DFT results

At the r²SCAN+U+rVV10 level, Co2Bi2O5 (Pc) shows a maximum local moment m_max of 2.56 μ_B, a saturation magnetisation μ_0M_s of 0.00 T and an E(lowest non-FM order) − E(FM) of -9 meV per magnetic atom.
According to r²SCAN, NiVB (F-43m) (remark: the magnetic order is undecided) has a maximum local moment m_max of 0.13 μ_B, a saturation magnetisation μ_0M_s of 0.07 T, a magnitude of the spin polarization at the Fermi level of 76 % and an E(lowest non-FM order) − E(FM) of 0.0 meV per magnetic atom.
According to r²SCAN+rVV10, NbTiAg2S4 (P63/mmc) (remark: the magnetic order is undecided) has a maximum local moment m_max of 0.24 μ_B, a saturation magnetisation μ_0M_s of 0.00 T, a magnitude of the spin polarization at the Fermi level of 0.00 % and an E(lowest non-FM order) − E(FM) of -3 meV per magnetic atom.
At the r²SCAN level, hematite (ferric oxide) shows a maximum local moment m_max of 3.70 μ_B, a saturation magnetisation μ_0M_s of 0.00 T and an E(lowest non-FM order) − E(FM) of -398 meV per magnetic atom. Measurements on it find an ordered moment of 4.9 μB (α, for Fe, 4.2 K) and a saturation magnetisation of 0.00314 T (hematite (α), approximate, weak ferromagnetism).
At the r²SCAN level, Cu4CaO3 (Pc) shows a maximum local moment m_max of 0.58 μ_B, a saturation magnetisation μ_0M_s of 0.00 T, a magnitude of the spin polarization at the Fermi level of 0.00 % and an E(lowest non-FM order) − E(FM) of -72 meV per magnetic atom.
According to r²SCAN, NiMnCrNbTi (Pm) has a maximum local moment m_max of 2.81 μ_B, a saturation magnetisation μ_0M_s of 0.02 T and a magnitude of the spin polarization at the Fermi level of 6 %.
According to r²SCAN, Zn3Fe2SiS8 (P21) has a maximum local moment m_max of 3.41 μ_B, a saturation magnetisation μ_0M_s of 0.00 T and an E(lowest non-FM order) − E(FM) of -491 meV per magnetic atom.
At the r²SCAN+U level, YCoMnF7 (Imma) (remark: the magnetic order is undecided) shows a maximum local moment m_max of 4.24 μ_B, a saturation magnetisation μ_0M_s of 0.00 T and an E(lowest non-FM order) − E(FM) of -12 meV per magnetic atom.
According to r²SCAN+U, Ir2NiO5 (C2/m) has a maximum local moment m_max of 1.66 μ_B, a saturation magnetisation μ_0M_s of 0.00 T and an E(lowest non-FM order) − E(FM) of -16 meV per magnetic atom.
At the r²SCAN level, Zn2VHf (R-3m) shows a maximum local moment m_max of 2.50 μ_B, a saturation magnetisation μ_0M_s of 0.00 T and a magnitude of the spin polarization at the Fermi level of 0.00 %.
At the HSE level, trititanium pentoxide (C2/c) shows a maximum local moment m_max of 0.69 μ_B, a saturation magnetisation μ_0M_s of 0.00 T and an E(lowest non-FM order) − E(FM) of -6 meV per magnetic atom.
According to HSE, vanadium fluorophosphate (C2/c) has a maximum local moment m_max of 0.79 μ_B, a saturation magnetisation μ_0M_s of 0.14 T and an E(lowest non-FM order) − E(FM) of 0.0 meV per magnetic atom.
According to r²SCAN+U, Ni2BaCl6 (Pnma) has a maximum local moment m_max of 1.67 μ_B, a saturation magnetisation μ_0M_s of 0.00 T and an E(lowest non-FM order) − E(FM) of -46 meV per magnetic atom.
At the r²SCAN+U level, VNbCr2LiO8 (Cc) (remark: the magnetic order is undecided) shows a maximum local moment m_max of 2.41 μ_B, a saturation magnetisation μ_0M_s of 0.00 T and an E(lowest non-FM order) − E(FM) of -20 meV per magnetic atom.
According to r²SCAN, MnNi2CuNa4F12 (Cc) has a maximum local moment m_max of 4.05 μ_B, a saturation magnetisation μ_0M_s of 0.00 T and an E(lowest non-FM order) − E(FM) of -35 meV per magnetic atom.
According to GGA-PBEsol, marcasite-type MnSb2 (Pnnm) has a maximum local moment m_max of 2.12 μ_B, a saturation magnetisation μ_0M_s of 0.00 T, a magnitude of the spin polarization at the Fermi level of 0.00 % and an E(lowest non-FM order) − E(FM) of -36 meV per magnetic atom. Experimentally, it has an ordered moment of 2.7 μB (for Mn, 4 K, powder neutron diffraction).
At the r²SCAN+rVV10 level, CrMgCuTe3 (R3m) (remark: the magnetic order is undecided) shows a maximum local moment m_max of 3.33 μ_B, a saturation magnetisation μ_0M_s of 0.25 T, a magnitude of the spin polarization at the Fermi level of 48 % and an E(lowest non-FM order) − E(FM) of 1 meV per magnetic atom.
At the r²SCAN level, Al2Mn3C (P4132) shows a maximum local moment m_max of 2.63 μ_B, a saturation magnetisation μ_0M_s of 0.00 T, a magnitude of the spin polarization at the Fermi level of 0.00 % and an E(lowest non-FM order) − E(FM) of -14.1 meV per magnetic atom.
At the r²SCAN level, Y3B2 (Cmmm) (remark: the magnetic order is undecided) shows a maximum local moment m_max of 0.11 μ_B, a saturation magnetisation μ_0M_s of 0.08 T, a magnitude of the spin polarization at the Fermi level of 4 % and an E(lowest non-FM order) − E(FM) of 2 meV per magnetic atom.
According to r²SCAN, L21 SnCoCu2 has a maximum local moment m_max of 1.86 μ_B, a saturation magnetisation μ_0M_s of 0.00 T, a magnitude of the spin polarization at the Fermi level of 0.00 % and an E(lowest non-FM order) − E(FM) of -28 meV per magnetic atom.
According to r²SCAN, MnNiO3 (R3c) has a maximum local moment m_max of 2.44 μ_B, a saturation magnetisation μ_0M_s of 0.25 T and an E(lowest non-FM order) − E(FM) of -69 meV per magnetic atom. Experiment gives MnNiO3 (R-3) an ordered moment of 2.2 μB (for Mn, neutron diffraction). Experiment gives MnNiO3 (ilmenite, R-3) a saturation magnetisation of 0.126 T (298 K).
At the r²SCAN level, VCu2O5 (Pnnm) shows a maximum local moment m_max of 0.50 μ_B, a saturation magnetisation μ_0M_s of 0.00 T and an E(lowest non-FM order) − E(FM) of -45 meV per magnetic atom.
According to r²SCAN, CuNiW2 (I-4m2) has a maximum local moment m_max of 0.28 μ_B, a saturation magnetisation μ_0M_s of 0.15 T, a magnitude of the spin polarization at the Fermi level of 54 % and an E(lowest non-FM order) − E(FM) of 6 meV per magnetic atom.
According to r²SCAN+U, V14Ti5O24 (P-3m1) has a maximum local moment m_max of 2.16 μ_B, a saturation magnetisation μ_0M_s of 0.00 T and an E(lowest non-FM order) − E(FM) of -228 meV per magnetic atom.
According to r²SCAN+U, MnCu5O4 (C2/m) has a maximum local moment m_max of 3.36 μ_B, a saturation magnetisation μ_0M_s of 0.00 T and an E(lowest non-FM order) − E(FM) of -30 meV per magnetic atom.
At the r²SCAN level, NbSrO2 (I4/mmm) shows a maximum local moment m_max of 0.32 μ_B, a saturation magnetisation μ_0M_s of 0.01 T, a magnitude of the spin polarization at the Fermi level of 6 % and an E(lowest non-FM order) − E(FM) of -6 meV per magnetic atom.
According to r²SCAN+rVV10, NiAgPS4 (P21/c) has a maximum local moment m_max of 1.38 μ_B, a saturation magnetisation μ_0M_s of 0.00 T and an E(lowest non-FM order) − E(FM) of -14 meV per magnetic atom.
According to r²SCAN, Mn2V4C5 (R-3m) has a maximum local moment m_max of 2.16 μ_B, a saturation magnetisation μ_0M_s of 0.00 T, a magnitude of the spin polarization at the Fermi level of 0.00 % and an E(lowest non-FM order) − E(FM) of -16.1 meV per magnetic atom.
According to r²SCAN, Be3Co (Fm-3m) (remark: the magnetic order is undecided) has a maximum local moment m_max of 0.29 μ_B, a saturation magnetisation μ_0M_s of 0.00 T, a magnitude of the spin polarization at the Fermi level of 0.00 % and an E(lowest non-FM order) − E(FM) of -1 meV per magnetic atom.
According to r²SCAN+U, NiFeO5P (Pnma) has a maximum local moment m_max of 3.90 μ_B, a saturation magnetisation μ_0M_s of 0.00 T and an E(lowest non-FM order) − E(FM) of -69 meV per magnetic atom.
At the r²SCAN level, Ga6Fe6Lu (Immm) shows a maximum local moment m_max of 2.43 μ_B, a saturation magnetisation μ_0M_s of 0.83 T, a magnitude of the spin polarization at the Fermi level of 52 % and an E(lowest non-FM order) − E(FM) of 7 meV per magnetic atom.
At the r²SCAN+U level, Cu3B7O13 (F-43c) (remark: the magnetic order is undecided) shows a maximum local moment m_max of 0.51 μ_B, a saturation magnetisation μ_0M_s of 0.11 T, a magnitude of the spin polarization at the Fermi level of 100 % and an E(lowest non-FM order) − E(FM) of 0.0 meV per magnetic atom.